Calculated properties

We ran r2SCAN on cubic Sc<sub>7</sub>Al (Fm-3m) and found that its atomic volume is 23.5 Å³/atom. We ran r2SCAN on trigonal BiTiTeO<sub>6</sub> (P-31c) and found that its atomic volume is 13.4 Å³/atom. When Sc8Ru2Al (Imm2) is calculated with r2SCAN, the atomic volume is 20.9 Å³/atom. We ran r2SCAN on tetragonal Al<sub>2</sub>SiO (I-42d) and found that its atomic volume is 15.5 Å³/atom. We ran r2SCAN on orthorhombic NbNiRh (Amm2) and found that its atomic volume is 14.1 Å³/atom. When monoclinic Rb<sub>2</sub>AcUSe<sub>4</sub> (P2/m) is calculated with r²SCAN+rVV10, the atomic volume is 34.1 Å³/atom. We ran r2SCAN on monoclinic LiEuTbS<sub>3</sub> (C2/m) and found that its atomic volume is 22.0 Å³/atom. We ran r2SCAN on monoclinic Sr<sub>2</sub>ErBiO<sub>6</sub> (P2<sub>1</sub>/c) and found that its atomic volume is 14.7 Å³/atom. We ran r2SCAN on KErMo2O8 (Pbcn) and found that its atomic volume is 15.3 Å³/atom. In experiments on it, the volume is 15.14 Å³/atom (100 K, diffraction). We ran r²SCAN+rVV10 on C12H8MnN8 (P21) and found that its atomic volume is 10.4 Å³/atom. When trigonal AgFeCr<sub>2</sub>O<sub>8</sub> (P-3m1) is calculated with r²SCAN+U, the atomic volume is 13.7 Å³/atom. We ran r2SCAN on hexagonal Ba<sub>2</sub>Mg<sub>6</sub>Ag<sub>3</sub> (P-62m) and found that its atomic volume is 27.9 Å³/atom.